Calculated properties

HgZnSeTe (space group R3m) by PET-OMat-S (machine-learned potential) => mean atomic volume 30.1 Å^3/atom
monoclinic ordered YTa0.5Nb0.5O4 (space group No. 3), 1/1 superlattice by MACE-MPA-0 (machine-learned potential) => mean atomic volume 12.7 Å^3/atom
monoclinic ordered Mg0.25Zn0.25Cd0.5O (space group No. 8), 1/1 superlattice by MACE-MPA-0 (machine-learned potential) => mean atomic volume 14.5 Å^3/atom
monoclinic TiTaZr2Si4 (space group No. 6), 1/1 superlattice by PET-MAD-S 1.6 (machine-learned potential) => mean atomic volume 16.2 Å^3/atom
orthorhombic Ga6As4BiSb (space group No. 31), 2/2 superlattice by MACE-MPA-0 (machine-learned potential) => mean atomic volume 26.2 Å^3/atom
Ti4P2IBr (space group P-6m2), 2 + 2 superlattice by DFT-PBE => mean atomic volume 18.0 Å^3/atom
orthorhombic Nb2VTaN4 (space group No. 25), 1/1 superlattice by AM05 => mean atomic volume 10.1 Å^3/atom
tetragonal barium peroxide (space group No. 139) by DFT-r2SCAN => mean atomic volume 16.6 Å^3/atom [expt.: volume 16.33 Å³/atom (diffraction)]
tetragonal lead titanate by MACE-MPA-0 (machine-learned potential) => mean atomic volume 14.4 Å^3/atom [expt.: volume 12.68 Å³/atom (298 K, diffraction)]
MoWS3Se (space group P3m1), 1 + 1 superlattice by PBE+D3(BJ) => mean atomic volume 17.9 Å^3/atom
tetragonal ordered In0.5Ga0.5Sb0.75P0.25 (space group No. 111), 2/2 superlattice by PET-OMAD-S (machine-learned potential) => mean atomic volume 29.1 Å^3/atom
FeCoPdNi (space group R3m) by PET-OMat-S (machine-learned potential) => mean atomic volume 12.4 Å^3/atom
CoNiCu2Al4 (space group P4/mmm), 2 + 2 superlattice by DFT-PBE => mean atomic volume 12.6 Å^3/atom
tetragonal Sn2PbBaO6 (space group No. 123) by SevenNet-0 (machine-learned potential) => mean atomic volume 14.4 Å^3/atom
tetragonal NbZrCN (space group No. 123), 1/1 superlattice by DFT (LDA) => mean atomic volume 11.1 Å^3/atom
hexagonal WAs (space group No. 186) by MACE-MPA-0 (machine-learned potential) => mean atomic volume 17.3 Å^3/atom
tetragonal Ta2LaCeSeS (space group No. 99), 1/1 superlattice by MS2 => mean atomic volume 24.6 Å^3/atom
FeB-type titanium monosilicide (space group No. 62) by CHGNet 0.3.0 (machine-learned potential) => mean atomic volume 14.8 Å^3/atom
monoclinic InAlPBr (space group No. 6), 2/2 superlattice by revPBE+D3(BJ) => mean atomic volume 24.3 Å^3/atom
NbVO4 (space group Pmn21), 2 + 2 superlattice by MACE-MPA-0 (machine-learned potential) => mean atomic volume 11.7 Å^3/atom
WSeTe (space group P-6m2) by PBE+D3(BJ) => mean atomic volume 22.0 Å^3/atom
triclinic Ge2SiCAs4O2 (space group No. 1), 1/1 superlattice by MACE-MPA-0 (machine-learned potential) => mean atomic volume 19.9 Å^3/atom
Ag2Li4BiSb (space group P4/nmm), 2 + 2 superlattice by DFT-PBE (remark: doubtful: the cells may differ in a second way, such as a distortion that only some of them made, so their differences needn't come from the stated change) => mean atomic volume 18.7 Å^3/atom
orthorhombic ordered Hf0.25Zr0.25Ti0.5O2 (space group No. 21) by DFT-PBEsol => mean atomic volume 12.7 Å^3/atom
monoclinic MgGeO3 (magnesium metagermanate) (space group No. 8) by SevenNet-l3i5 (machine-learned potential) => mean atomic volume 11.3 Å^3/atom [expt.: MgGeO3 (C2/c): volume 10.88 Å³/atom (293 K, diffraction)]
Cs2HgPbF6 (space group P4/mmm), 1 + 1 superlattice by DFT-PBE => mean atomic volume 22.0 Å^3/atom
orthorhombic MgIrY (space group No. 74) by SevenNet-0 (machine-learned potential) => mean atomic volume 20.2 Å^3/atom
PbSnSSe (space group P4/mmm) by PET-OMat-S (machine-learned potential) => mean atomic volume 27.6 Å^3/atom
In2AlGaN4 (space group Pm), 1 + 1 superlattice by GFN1-xTB (tight binding) => mean atomic volume 14.7 Å^3/atom
hcp iridium (space group No. 194) by RPBE => mean atomic volume 14.7 Å^3/atom [expt.: Ir (Fm-3m): volume 14.15 Å³/atom (diffraction)]
tetragonal InBSb2 (space group No. 115) by DFT-r2SCAN => mean atomic volume 26.0 Å^3/atom
cubic perovskite lanthanum titanium trioxide by MACE-MPA-0 (machine-learned potential) => mean atomic volume 12.4 Å^3/atom [expt.: volume 12.05 Å³/atom (diffraction)]